According to PBE0, V$_2$Mg$_2$SrO$_8$ (R3m) has a theoretical smallest direct gap of 5.484 eV.
According to HLE17, TaYN$_2$O (P3$_2$21) has a theoretical smallest direct gap of 2.081 eV. When TaYN2O (alloy, Pnma) is measured, the band gap is 2.1 eV (diffuse reflectance).
According to HSE, Cu$_3$YLa$_2$O$_6$ (C2/m) ((001) biaxial strain, ε = +1.5%) has a theoretical smallest direct gap of 3.919 eV.
At the HSE level, CdZn3Se4 (P-4m2) shows a theoretical smallest direct gap of 2.019 eV. In experiments on CdZn3Se4 (alloy, F-43m), the band gap is 2.46 eV (film, 15 K, photoluminescence).
According to DD-RSH-CAM, Cs2NiTeO6 (P-3m1) (at 4 GPa) has a theoretical smallest direct gap of 5.185 eV.
According to HSE06+D3(BJ), C$_{22}$H$_{14}$N$_2$ (P2$_1$/c) (under an applied pressure of 3 GPa) has a theoretical smallest direct gap of 2.680 eV.
According to HSE, AuLaTe$_2$ (Pc) has a theoretical smallest direct gap of 2.256 eV.
At the HSE level, ZnWO4 (P2/c) (+2% biaxial strain in the (010) plane, other dimensions held) shows a theoretical smallest direct gap of 4.497 eV and an average in-plane normal stress (+ tensile, − compressive) of 6.989 GPa.
According to GW (G0W0@PBEsol), NbRb$_3$O$_8$ (I$\bar{4}$2m) (constrained to the K$_3$NbO$_8$ lattice) has a theoretical smallest direct gap of 5.887 eV.
At the HSE06+D3 level, SiCl$_2$F$_3$I (Cmce) (under an applied pressure of 0.5 GPa) (remark: doubtful: it relaxed to a cell whose proportions differ from the given one's by over 8%) shows a theoretical smallest direct gap of 3.928 eV and a harmonic mean of the directional hole effective masses of 1.392 m0.
At the GGA-PBEsol level, SnBi$_2$SrO$_6$ (R3) shows a theoretical smallest direct gap of 2.951 eV.
At the HSEsol level, a 2D sheet of ScInSnTe$_4$ shows a theoretical smallest direct gap of 1.132 eV.
According to r2SCAN0, stannite Cu2CdGeSe4 (I-42m) (+2.4% uniaxial strain along [110]) has a theoretical smallest direct gap of 1.572 eV. Experiment gives unstrained Cu2CdGeSe4 (tetragonal stannite, I-42m) a band gap of 1.2 eV (single crystal, 300 K, optical absorption).
At the HSE06+D3(BJ) level, HfP$_2$O$_6$F$_2$ (P$\bar{3}$m1) shows a theoretical smallest direct gap of 6.710 eV.
According to mBJ, Mg3Nb2O8 (C2/m) has a theoretical smallest direct gap of 5.079 eV.
According to revM06, B$_6$NP$_5$ (Pmm2) has a theoretical smallest direct gap of 2.968 eV.
According to HSEsol, SeS (P1) has a theoretical smallest direct gap of 2.975 eV.
According to DD-RSH-CAM, ZnNi$_3$O$_7$ (R$\bar{3}$) ((0001) biaxial strain, ε = +1%) has a theoretical smallest direct gap of 2.972 eV.
According to r²SCAN, Pb$_3$STe$_2$ (Immm) ((010)-plane biaxial strain: +3%, cell clamped out of plane) has a theoretical smallest direct gap of 0.857 eV.
According to HSE, NaSrZrBiO6 (F-43m) has a theoretical smallest direct gap of 3.254 eV.
At the HSE06+D3(BJ) level, GeP$_2$O$_6$F$_2$ (P$\bar{3}$) (constrained to the TiP$_2$O$_6$F$_2$ lattice) shows a theoretical smallest direct gap of 6.770 eV.
According to MS0, TaBiO$_4$ (I4$_1$/amd) has a theoretical smallest direct gap of 3.616 eV. When TaBiO4 (P-1) is measured, the band gap is 2.77 eV (powder, UV-visible diffuse reflectance).
At the evGW@r2SCAN level, GaSH (P1) shows a theoretical smallest direct gap of 4.617 eV.
At the HSE level, In2Hf2O7 (C2/m) (on the lattice of Ga2Hf2O7) shows a theoretical smallest direct gap of 3.261 eV.
According to HSE, Al$_8$N$_7$As (Fmm2) has a theoretical smallest direct gap of 1.938 eV.
At the r²SCAN level, CdMgS$_2$ (P3m1) ((10$\bar{1}$0)-plane biaxial strain: +2%, cell clamped out of plane) shows a theoretical smallest direct gap of 2.317 eV.
According to GGA-PBEsol, SnTiCa$_2$PN$_3$ (Pm) ((001) biaxial strain, ε = +2.4%) has a theoretical smallest direct gap of 0.190 eV.
At the HSEsol level, In4Al2P5As (P3m1) shows a theoretical smallest direct gap of 1.481 eV.
According to HSE12s+SOC, CuAgPO3 (Pc) has a theoretical smallest direct gap of 2.448 eV and a harmonic mean of the directional hole effective masses of 1.650 m0.
According to PBE0, Ga6PAs5 (R3) has a theoretical smallest direct gap of 2.141 eV and a median photon energy hν for optical transitions of 5.351 eV.
At the HSE level, BaCaZnBi2 (Cmc21) shows a theoretical smallest direct gap of 0.485 eV.
At the HSE level, InScO$_3$ (P2/m) (constrained to the GaInO$_3$ lattice) shows a theoretical smallest direct gap of 2.979 eV.